GaN (No. 160), under biaxial strain of +1.6% in the (0001) plane / r2SCAN+D4 / average volume per atom: 11.5 Å3/atom; vs experimental value: unstrained GaN (P63mc): volume = 11.52 Å³/atom (diffraction)